crystal	space group	system	functional	remark	result	experimental value
trigonal TiSeTe	P-3m1, trigonal	+1% biaxial strain in the (0001) plane	PBE+D3(BJ)	-	a 3.600 angstrom; unit cell dimension c 12.71 angstrom; crystal density 5.923 g/cc; average distance from each atom to its closest neighbor 2.629 angstrom; minimum first-shell distance around Te 2.800 angstrom; maximum first-shell Te–neighbour separation r_max 2.800 angstrom	unstrained TiSeTe (CdI2 type, P-3m1): density 5.79 g/cm³ (X-ray diffraction)
Ruddlesden-Popper Sr2HfO4	I4/mmm	at 4 GPa	DFT (LDA)	-	B_0 164 GPa	-
monoclinic ScIn4Al3N8	Pm, monoclinic	-	DFT (LDA)	-	m_e* 0.19 mₑ	-
tetragonal SrAl2TiO6	P4/mmm, tetragonal	-	DFT (PBE)	doubtful	average ε_∞ 10.00; directionally averaged long-wavelength refractive index 3.162	-
tetragonal ZnSn3O4	I4mm, tetragonal	-	PBE+U+D3(BJ)-ATM	-	hole effective mass (harmonic mean over directions) 1.186 mₑ	-
NaCuSe	P4/nmm	-	PET-MAD-S 1.6 (machine-learned potential)	-	volume per atom 18.6 Å³ per atom	volume 19.11 Å³/atom (diffraction)
tetragonal GaSbP2	P-4m2, tetragonal	-	DFT (r2SCAN)	doubtful: it includes the strain energy of another functional's geometry	enthalpy of formation 0.14 eV per atom	-
hexagonal tungsten mononitride	P6_3/mmc, hexagonal	-	DFT (PBEsol)	-	volume per atom 10.0 Å³ per atom	WN (P-6m2): volume 10.23 Å³/atom (diffraction)
tetragonal perovskite barium metatitanate	-	-	DFT (LDA)	-	m_e* 0.55 mₑ	electron mass 6.5 m_e (n-type)
CuAu-ordered InGaP2	-	+2% biaxial strain in the (001) plane, other dimensions held	DFT (PBE)	-	average distance from each atom to its closest neighbor 2.483 angstrom; minimum first-shell distance around P 2.450 angstrom; maximum first-shell P–neighbour separation r_max 2.584 angstrom	-
orthorhombic PdCuSn8	C222, orthorhombic	-1.2% uniaxial strain along [100]	DFT (PBE)	-	maximum first-shell Cu–neighbour separation r_max 2.812 angstrom; mean lateral strain ε_lat 0.431 %	-
aluminium antimonide	-	+1.2% biaxial strain in the (111) plane	DFT (PBEsol)	-	lowest zone-center optical phonon frequency (negative if imaginary) 304.5 cm^-1	-
lacunar spinel Mo4GaSe8	-	+0.8% biaxial strain in the (001) plane	DFT (PBEsol)	doubtful	DOS within ~0.4 eV of E_F 0.379 states/eV per atom	-
Cu4CdZnSn2S8	P-42m	-1% biaxial strain in the (001) plane	DFT (PBEsol)	-	strain perpendicular to the (001) plane 1.289 %	-
perovskite SrTaNO2	I4/mcm, tetragonal	-	DFT (PBEsol)	-	crystal density 8.175 g/cc; average distance from each atom to its closest neighbor 2.135 angstrom; a 5.585 angstrom; unit cell dimension c 8.193 angstrom; shortest interatomic distance involving Ta 2.017 angstrom	a = 5.7, c = 8.078 Å (powder, X-ray diffraction)
MoW	P4/mmm	-	DFT (PBE)	-	lowest zone-center optical phonon frequency (negative if imaginary) 79.80 cm^-1	-